First-principles data

Calculations on NpAsTe in P4/nmm (+3% uniaxial strain along [001]) with DFT (PBEsol) yield a lattice constant a of 4.019 Å, a unit cell dimension c of 8.955 Å, a ρ of 10.09 g/cm³, an average nearest-neighbor distance of 2.963 Å, a min. As–1NN distance of 2.842 Å and a maximum first-shell bond length around arsenic of 2.992 Å. When unstrained NpAsTe (ZrSiS type, P4/nmm) is measured, a = 4.23, c = 8.982 Å.
With hybrid DFT (HSE06), we obtain for ordered Ga1.5Al1.5N2P in P3m1, #156 (-4.5% [11-20] uniaxial strain) a calculated band-gap energy of 0.00 eV.
Calculations on scheelite-type YVO4 in I4_1/a, #88 (uniaxially strained by -4.5% along [001], zero transverse strain) with optB88-vdW yield a calculated direct gap E_g,dir of 2.847 eV. In the lab, unstrained YVO4 (I41/amd) shows a band gap of 3.8 eV.
Calculations on Pd7PbSb2 (palladium lead antimonide) in Fmmm, #69 with PET-OMat-S (machine-learned potential) yield a formation energy from the elements of -0.35 eV per atom.
With hybrid DFT (HSE06), we obtain for CaLaGaGe (calcium lanthanum gallium germanide) in Amm2, #38 a shear sound speed (polycrystalline) of 2.736 km s⁻¹ and a Debye temperature from elastic wave velocities of 301.8 K.
With TASK, we obtain for In3Al2N2As3 in R3m, #160 a calculated band-gap energy of 0.00 eV.
Calculations on Sc3Te2S2 in C2/m, #12 with MACE-MPA-0 (machine-learned potential) yield a formation energy from the elements of -1.57 eV per atom.
Calculations on LuSF in R-3m, #166 with DFT (PBEsol) yield a frequency of the lowest Γ-point optical mode (negative values denote imaginary frequencies) of 44.79 cm^-1, a mean electronic dielectric constant ε_∞ of 5.194, a n_∞ (orientational average) of 2.279 and a n_e − n_o of 0.012.
With MACE-MPA-0+D3(BJ) (machine-learned potential), we obtain for KSbI4 in C2/m (+0.75% biaxial strain in the (100) plane) a V/N of 43.5 Å³/atom.
Calculations on Au3In2 in P-3m1 (+1.6% biaxial strain in the (10-10) plane, other dimensions held) with DFT (r2SCAN) yield a calculated band-gap energy of 0.00 eV.
Calculations on ReWMo2Se8 in Imm2 with rev-vdW-DF2 yield a formation energy from the elements of -0.51 eV per atom.
With evGW0@r2SCAN, we obtain for C26H8I2F14N2O4 in P-1 a calculated band-gap energy of 3.75 eV.
With rVV10, we obtain for C10H8N2S in P-1 a V/N of 10.1 Å³/atom. When C10H8N2S (P-1) is measured, the volume is 10.49 Å³/atom (120 K, diffraction).
Calculations on ordered GaSe0.5S0.5 in P2/m, #10 with DFT (PBEsol) yield a V/N of 21.1 Å³/atom.
Calculations on CsY2TlS4 (cesium yttrium thallium sulfide) in P-6m2, #187 with WC yield a calculated band-gap energy of 1.59 eV.
Calculations on intermetallic MgTaRh2 in P4/mmm, #123 with DFT (PBEsol) (remark: without LO-TO splitting) yield a highest phonon wavenumber at q = 0 (without LO–TO splitting) of 295 cm^-1.
Calculations on Hf2AlC MAX phase in P6_3/mmc, #194 with hybrid DFT (HSE06) yield a bulk modulus K of 144 GPa.
Calculations on Mo2ZrS3Te3 in P3m1 with rev-vdW-DF2 yield a formation energy from the elements of -0.64 eV per atom.
With PBEsol+D3(BJ), we obtain for thiourea phase I (CH4N2S) a calculated band-gap energy of 3.35 eV.
Calculations on HgPbSeTe in R3m, #160 with PET-OMat-S (machine-learned potential) yield a formation energy from the elements of -0.20 eV per atom.
Calculations on RbYbS2 (rubidium ytterbium sulfide) in P6_3/mmc, #194 with DFT (PBEsol) yield a V/N of 25.4 Å³/atom. When RbYbS2 (R-3m) is measured, the volume is 26.11 Å³/atom (293 K, diffraction).
Calculations on V2Pb in I4/mmm (on the lattice of V2Sn) with WC yield a DOS within ~0.2 eV of E_F of 0.677 states/eV per atom and an average v_F of 2.929 10⁵ m/s.
Calculations on C3H5N3O8 in Cmc2_1, #36 ((001) plane strained biaxially by -1.5%) with r2SCAN+rVV10 (remark: doubtful) yield a reciprocal of the direction-averaged inverse hole effective mass of 4.923 m_e.
With rev-vdW-DF2, we obtain for ZrMoSnSe6 (zirconium molybdenum tin selenide) in P3m1, #156 a ρ of 6.069 g/cm³, an average nearest-neighbor distance of 2.661 Å, a lattice constant a of 3.673 Å, a unit cell dimension c of 18.26 Å and a mean distance between the molybdenum site and the 6 closest atoms of 2.609 Å.
Calculations on K4WO5 (potassium tungsten oxide) in I4, #79 ((110) plane strained biaxially by +1%) with DFT (PBEsol) yield a strain energy per atom of 0.255 meV per atom and a mean in-plane normal stress in the tension-positive convention of 0.339 GPa.
With DFT (r2SCAN), we obtain for ordered Zn0.75Hg0.25Se0.5Te0.5 in Amm2, #38 an effective mass of electrons of 0.08 m_e.
Calculations on ordered Cd0.75Zn0.25S0.5Te0.5 in R3m, #160 with DFT (PBEsol) yield a frequency of the lowest Γ-point optical mode (negative values denote imaginary frequencies) of 23.68 cm^-1.
With HISS, we obtain for intermetallic CuZn in Pmmn, #59 (remark: doubtful: it relaxed to a cell whose proportions differ from the given one's by over 8%) a V/N of 13.0 Å³/atom. As measured, CuZn (Pm-3m) has a volume of 12.77 Å³/atom (diffraction).
Calculations on Zr6GeSi in P-6m2 with DFT (PBEsol) yield a DOS within ~0.2 eV of E_F of 0.710 states/eV per atom.
With r2SCAN0, we obtain for C12H4Br4O2 in P2_1/c, #14 (pressurized to 4 GPa) a calculated direct gap E_g,dir of 2.222 eV.
Calculations on Co3Ni in R-3m (+3% biaxial strain in the (0001) plane, other dimensions held) with DFT (PBEsol) yield a net magnetic moment μ of 1.44 μB/atom.
With HSEsol, we obtain for B2NP in Pmma, #51 a calculated direct gap E_g,dir of 1.210 eV.